Mn0.733Zn0.267Ni (Pm-3m, No. 221), disordered solid solution; r2SCAN; V/N 12.2 A^3/atom
wolframite InTaO4; r2SCAN; V/N 12.1 A^3/atom [observed: volume 11.98 Å³/atom (diffraction)]
Ir0.5Ni0.5Ge (Pnma, No. 62), disordered solid solution; r2SCAN; V/N 14.6 A^3/atom
In0.75Rh0.25N (P63mc, No. 186), disordered solid solution; r2SCAN; V/N 14.8 A^3/atom
Zn0.938Pt0.062O (P63mc, No. 186), disordered solid solution; r2SCAN (remark: The cell didn't keep the structure that is given, since its atoms moved up to 1.2 Å from their sites, so its values are those of a distorted form); V/N 11.9 A^3/atom
Sc3InN0.5C0.5 (Pm-3m), random alloy; r2SCAN; V/N 18.2 A^3/atom
LaMnSbO (P4/nmm, No. 129); r2SCAN; V/N 21.7 A^3/atom
Ni5O4(AsO4)2 (C2/m, No. 12); r2SCAN; V/N 10.5 A^3/atom
CaV0.25Ti0.75O3 (Pnma, No. 62), disordered solid solution; r²SCAN+U; V/N 11.1 A^3/atom
GaP0.255As0.745 (F-43m, No. 216), disordered solid solution; r2SCAN; V/N 22.1 A^3/atom
Ba4PdAg (C2/c); r²SCAN+rVV10; V/N 47.0 A^3/atom
BaNiO2 (Cmcm, No. 63); r²SCAN+U; V/N 15.7 A^3/atom [observed: volume 15.58 Å³/atom (diffraction)]
T′-La2CuO4 (I4/mmm, No. 139); r2SCAN; V/N 14.4 A^3/atom [observed: La2CuO4 (Cmce): volume 13.58 Å³/atom (diffraction)]
Zr0.75Ce0.25O2 (P21/c, No. 14), disordered solid solution; r2SCAN; V/N 12.4 A^3/atom
Sb2Po2S (R-3m, No. 166); r²SCAN+rVV10; V/N 31.1 A^3/atom
BeS0.631Se0.369 (F-43m, No. 216), disordered solid solution; r2SCAN; V/N 15.4 A^3/atom
CdGe0.875Si0.125P2 (I-42d), random alloy; r2SCAN; V/N 22.3 A^3/atom
Nb0.75V0.25 (Im-3m, No. 229), disordered solid solution; r2SCAN; V/N 16.9 A^3/atom
Mo0.65Ru0.35S2 (R3m, No. 160), disordered solid solution; r²SCAN+rVV10; V/N 18.1 A^3/atom
Gd2.667Y0.333GaO6 (Cmc21, No. 36), disordered solid solution; r2SCAN; V/N 13.8 A^3/atom
post-perovskite MgGeO3 (Cmcm); r2SCAN; V/N 9.1 A^3/atom [observed: MgGeO3 (C2/c): volume 10.88 Å³/atom (293 K, diffraction)]
Cu2PuBr8 (C2/m, No. 12); r²SCAN+rVV10; V/N 31.2 A^3/atom
ZrZn0.5V1.5 (Fd-3m, No. 227), disordered solid solution; r2SCAN; V/N 17.0 A^3/atom
AgInTe1.8Se0.2 (I-42d, No. 122), disordered solid solution; r²SCAN+rVV10; V/N 32.8 A^3/atom